Calculated properties

When hexagonal ordered Si0.5Ge0.5 (P-6m2) is calculated with BLYP, the cell volume per atom is 23.5 Å3/atom.
We ran DFT (PBEsol) on rocksalt SnSb and found that its mass per unit volume is 7.073 g/cm^3, its mean NN distance is 3.045 Å, its unit-cell parameter a is 6.090 Å and its ⟨dNN⟩ (Sn site, 6-fold coordination) is 3.045 Å. Measurements on it find a density of 6.94 g/cm³ (B1) and a = 6.13 Å (NaCl type).
When tetragonal Cu2 Pt1 W1 (P4/mmm) is calculated with PW91, the electronic DOS in a window of about ±0.2 eV centered on the Fermi energy is 1.169 states/eV per atom and the mean magnitude of the group velocity on the Fermi surface is 2.776 10⁵ m/s.
When tetragonal B2 N1 P1 (P-4m2) is calculated with PET-MAD-S 1.6+D3(BJ) (machine-learned potential), the cell volume per atom is 8.5 Å3/atom.
When NaI (Fm-3m) (at 0.5 GPa) is calculated with PET-OMAD-S (machine-learned potential), the arithmetic mean of the Voigt and Reuss shear moduli is 9.58 GPa, the modulus of elasticity (Hill average) is 24.53 GPa, the elastic constant C11 is 40.25 GPa, the elastic constant C12 is 7.82 GPa, the elastic constant C44 is 6.63 GPa and the Poisson's ratio (Voigt–Reuss–Hill average) is 0.281. As measured, NaI (Fm-3m) at ambient pressure has a shear modulus of 8.59 GPa, a Young's modulus of 22 GPa and a C44 of 7.37 GPa (single crystal, 293 K, ultrasonic). As measured, NaI (NaCl structure, Fm-3m) at ambient pressure has a C12 of 8.8 GPa (single crystal, 298 K, adiabatic, ultrasonic). As measured, NaI (cubic, Fm-3m) at ambient pressure has a C11 of 30.07 GPa (single crystal, 300 K). As measured, NaI (rock salt, Fm-3m) at ambient pressure has a Poisson's ratio of 0.271 (single crystal, 295 K, Hill average of single-crystal constants, ultrasonic pulse).
When A15 Mo3Ge (Pm-3n) is calculated with PET-OMAD-S (machine-learned potential) (remark: without LO-TO splitting), the highest Γ-point phonon frequency is 271 cm-1.
When cubic Al1 K1 Si1 (F-43m) is calculated with HSE06 hybrid DFT, the computed electronic band gap is 0.70 eV.
We ran PET-OMAD-S (machine-learned potential) on rhombohedral Al1 Rh1 (R-3m) and found that its bulk modulus B is 190 GPa.
When hexagonal diamond (C) is calculated with DFT (PBE), the cell volume per atom is 5.7 Å3/atom. Experiment gives it a volume of 5.56 Å³/atom (diffraction).
When trigonal Be1 Se1 Te1 Zn1 (P3m1) (-1.5% equibiaxial strain in (0001)) is calculated with DFT (PBEsol), the unit-cell parameter a is 3.906 Å, the lattice parameter c is 6.571 Å, the mass per unit volume is 5.373 g/cm^3, the mean NN distance is 2.319 Å, the shortest Be–neighbor distance in the first coordination shell is 2.220 Å and the longest Be–X distance (X = first-shell neighbor) is 2.411 Å.
We ran DFT (PBE) on CaAl2Si2-type BaCd2As2 (P-3m1) and found that its cell volume per atom is 28.4 Å3/atom.
When rhombohedral ordered InP0.5As0.5 (R-3m) is calculated with r2SCAN meta-GGA, the computed electronic band gap is 0.00 eV.
When cubic Ca1 Cl2 (Fm-3m) is calculated with DFT (PBEsol), the Poisson's ratio (Voigt–Reuss–Hill average) is 0.347, the aggregate compressional wave velocity VP is 5.008 km s⁻¹, the transverse elastic wave velocity in the polycrystal is 2.424 km s⁻¹ and the Debye temperature ΘD from the average sound velocity is 280.1 K.
We ran PET-OMAD-S (machine-learned potential) on half-Heusler MgPdSb and found that its cell volume per atom is 20.5 Å3/atom.
When cubic In1 W1 (Pm-3m) is calculated with r2SCAN meta-GGA, the electronic DOS in a window of about ±0.4 eV centered on the Fermi energy is 0.898 states/eV per atom and the ΔH_mix from the Im-3m end members W and In is 970.2 meV per atom.
We ran optB88-vdW on tetragonal La1 Pb1 Pd2 (P4/mmm) (remark: doubtful: the cell and its end members may not have kept one structure) and found that its energy relative to the composition-weighted average of LaPb3 and LaPd3 in their Pm-3m forms is 140.5 meV per atom.
We ran DFT (PBEsol) on B2AsSb (P-4m2) (at 8 GPa) and found that its cell volume per atom is 14.8 Å3/atom.
When MgZnO2 (R3m) (+2.25% uniaxial strain along [11-20]) is calculated with DFT (PBEsol), the aggregate compressional wave velocity VP is 6.591 km s⁻¹, the transverse elastic wave velocity in the polycrystal is 3.135 km s⁻¹ and the Debye temperature ΘD from the average sound velocity is 460.2 K.
When nickeline (NiAs) (P63/mmc) (-1% biaxial strain in the (0001) plane) is calculated with PET-OMat-S (machine-learned potential), the strain energy is 2.021 meV per atom and the mean in-plane stress (negative in compression) is -2.301 GPa.
We ran PET-OMAD-S (machine-learned potential) on trigonal Al2 Cu1 Ru3 (P-3m1) and found that its arithmetic mean of the Voigt and Reuss shear moduli is 89.35 GPa, its modulus of elasticity (Hill average) is 234.7 GPa, its elastic constant C11 is 364.0 GPa, its elastic constant C12 is 150.8 GPa, its elastic constant C13 is 115.0 GPa and its elastic constant C33 is 399.0 GPa.
When PdPt3 (Pm-3m) is calculated with PET-OMAD-S (machine-learned potential), the transverse elastic wave velocity in the polycrystal is 1.685 km s⁻¹ and the Debye temperature ΘD from the average sound velocity is 231.1 K.
When rhombohedral BaTiO3 (R3m) (P = 5 GPa) is calculated with DFT (PBEsol) (remark: doubtful), the average κL at 300 K is 5.866 W m-1 K-1, the lattice thermal conductivity perpendicular to the c axis at 300 K is 5.802 W m-1 K-1, the c-axis phonon thermal conductivity κph at T = 300 K is 5.994 W m-1 K-1 and the orientation-averaged phonon thermal conductivity at 300 K for isotopically pure material is 5.890 W m-1 K-1. Experimentally, BaTiO3 (P4mm) at ambient pressure has a thermal conductivity of 3 W/(m K) (ceramic), a thermal conductivity of 5 W/(m K) (single crystal, in the basal plane, 300 K, steady state) and a thermal conductivity of 2.6 W/(m K) (single crystal, along c, 295 K, frequency-domain thermoreflectance).
When face-centered cubic Pd (P = 2 GPa) is calculated with DFT (PBEsol), the cell volume per atom is 14.4 Å3/atom. Experiment gives Pd (Fm-3m) at ambient pressure a volume of 14.75 Å³/atom (diffraction).
When spinel ZnIn2S4 is calculated with DFT (PBEsol), the cell volume per atom is 21.2 Å3/atom. As measured, ZnIn2S4 (Fd-3m) has a volume of 21.21 Å³/atom (diffraction).